At the r²SCAN level, wurtzite BP (+1% uniaxial strain along [0001]) shows a calculated bandgap of 1.18 eV. In the lab, unstrained BP (F-43m) shows a band gap of 2.1 eV (indirect).
According to Stillinger-Weber (force field), ZnTe (space group F-43m) has a mean atomic volume of 28.4 Å3/atom. When it is measured, the volume is 28.08 Å³/atom (diffraction).